At the PET-OMAD-S (machine-learned potential) level, Ga₂MgGeN₄ [I4̄2m, No. 121] shows a compression modulus of 166 GPa.
At the HSE06 level, distrontium silicate [Fddd, No. 70] shows an effective mass of electrons of 0.43 mₑ.
At the HSE06 level, IrAgNiCo [Pmm2, No. 25] (under uniaxial strain of +0.5% in the [010] direction) shows a magnetization M of 1.06 μB per atom.
At the PET-OMat-S (machine-learned potential) level, GeSiC [P3m1] (at 12 GPa) shows a lowest Γ-point phonon frequency excluding acoustic modes (imaginary reported as negative) of 100.8 cm^-1.
At the PBEsol level, CuPtF6 [R-3] (+2% uniaxial strain along [0001]) shows a cell volume per atom of 12.3 Å³ per atom. Experiment gives unstrained CuPtF6 (P-1) a volume of 12.28 Å³/atom (diffraction).
At the r²SCAN level, Pd₅TiP [P4/mmm, No. 123] (remark: without LO-TO splitting) shows a highest Γ-point phonon frequency of 321 cm^-1.
According to r²SCAN, Pt₂HfGe₃ [Pm, No. 6] has a cell volume per atom of 19.2 Å³ per atom.
At the r²SCAN level, BiInO₄ [P2/c, No. 13] ((001) in-plane biaxial strain of +3%, no out-of-plane cell relaxation) shows a lowest Γ-point phonon frequency excluding acoustic modes (imaginary reported as negative) of 103.3 cm^-1.
According to r²SCAN, Hf4Cr [I4/m] (on the lattice of Ta4Cr) has an electronic density of states near the Fermi level (within about 0.2 eV) of 1.011 states/eV per atom.
According to r²SCAN, VTiGe [I4/mmm, No. 139] (+1% axial strain along [100] at fixed cross-section) has a theoretical band gap Eg of 0.00 eV.
According to PET-MAD-S 1.6+D3(BJ) (machine-learned potential), HfZrSnS6 [Cm] (+1% biaxial strain in the (001) plane) (remark: without LO-TO splitting) has a highest Γ-point phonon frequency of 335 cm^-1.
At the evGW@r2SCAN level, fluorite-type barium difluoride (biaxial ε∥ = -0.8%, (110) plane) shows a theoretical smallest valence-to-conduction band gap at the same k-point of 11.12 eV. In the lab, unstrained BaF2 (fluorite, Fm-3m) shows a smallest direct gap of 11.0 eV (single crystal, Γ15-Γ1 interband transition, above exciton peak, reflection spectra).
At the PBEsol level, TiHfN₂ [P3̄m1, No. 164] shows a second-order elastic constant C33 of 608.1 GPa, a second-order elastic constant C44 of 101.1 GPa, a Voigt-Reuss-Hill Poisson ratio ν_VRH of 0.266, a polycrystalline longitudinal sound velocity of 6.924 km s⁻¹, a transverse sound velocity vt of the polycrystalline aggregate of 3.912 km s⁻¹ and a Debye temperature ΘD from the average sound velocity of 593.4 K.
According to vdW-DF-C09, SbAsO₄ [I4₁md, No. 109] has a theoretical smallest valence-to-conduction band gap at the same k-point of 1.647 eV.
At the PBEsol+D3(BJ)-ATM level, Be₃CdS₃Se [Pmm2, No. 25] shows a lowest Γ-point phonon frequency excluding acoustic modes (imaginary reported as negative) of 66.35 cm^-1, an average high-frequency dielectric constant of 5.954 and a polarization-averaged long-wavelength refractive index of 2.440.
According to r²SCAN, ZnMgTe₂ [P4̄m2, No. 115] ((001) in-plane biaxial strain of -2.25%, no out-of-plane cell relaxation) has a lowest Γ-point phonon frequency excluding acoustic modes (imaginary reported as negative) of 40.61 cm^-1, an average high-frequency dielectric constant of 6.240, a polarization-averaged long-wavelength refractive index of 2.498 and an optical anisotropy Δn (ne − no) of -0.032.
According to HSE06, YCuTeS [Cm] has a ΔEf of -1.34 eV atom⁻¹.
According to PET-OMat-S (machine-learned potential), GaCuNi₂ [P4/mmm, No. 123] has a cell volume per atom of 11.7 Å³ per atom.
According to r²SCAN, cristobalite-type boron arsenate has a cell volume per atom of 11.5 Å³ per atom. In the lab, it shows a volume of 11.26 Å³/atom (diffraction).
At the M08-SO level, NSe2O [P-1] shows a theoretical smallest valence-to-conduction band gap at the same k-point of 4.415 eV.
At the PBEsol level, MoY₆O₁₂ [R3̄, No. 148] (strained +4.5% in shear between [112̄0] and [11̄00]) shows a static k value of 29.0.
At the PBEsol level, Sr₄SbAs [P4/mmm, No. 123] shows an intrinsic resistivity at 300 K of 26.7 micro-ohm cm.
At the r²SCAN level, ZnNiTe [P4/nmm, No. 129] shows a ρ × λ parallel to the c axis of 49.30 10⁻¹⁶ Ω m².
According to HSE12s, MoCu [Pmma] has a cell volume per atom of 13.7 Å³ per atom.
According to HSE06, Fe3Ge [Pm-3m] (+0.8% biaxial strain in the (001) plane) has a lowest Γ-point phonon frequency excluding acoustic modes (imaginary reported as negative) of 189.9 cm^-1.
According to r²SCAN, gamma''-Ni₃Nb (under uniaxial strain of +0.5% in the [110] direction) has an average lateral strain of -0.152 %.
According to r2SCAN+D3(BJ), Li₃NaCl₂I₂ [C2, No. 5] has an effective mass of electrons of 0.41 mₑ.
At the PET-OMat-S (machine-learned potential) level, In₂AgCa [Cmcm, No. 63] shows a Debye temperature ΘD from the average sound velocity of 198.0 K.
At the PBEsol level, Sn₂MgS₃ [Immm, No. 71] (remark: without LO-TO splitting) shows a highest Γ-point phonon frequency of 246 cm^-1.
At the rVV10 level, WZnSe₄ [C2/c, No. 15] (at 3 GPa) shows a length of lattice vector a of 7.794 Å, a lattice parameter b of 16.23 Å, a unit-cell edge length c of 5.816 Å, a D_calc of 6.634 g/cc, a ⟨dNN⟩ of 2.439 Å and a d_min(Se–first shell) of 2.387 Å.
At the r2SCAN-L level, beta-Sn [I41/amd] (+1.5% uniaxial strain along [110]) shows an electronic density of states near the Fermi level (within about 0.2 eV) of 0.477 states/eV per atom and an average Fermi velocity of 12.49 10⁵ m/s.
At the r²SCAN level, SrAgSCl [P4/nmm] (-2.4% uniaxial strain along [001]) shows an E(ε) − E(0) of 1.614 meV atom⁻¹ and a stress along the uniaxial loading direction (positive for tension) of -0.905 GPa.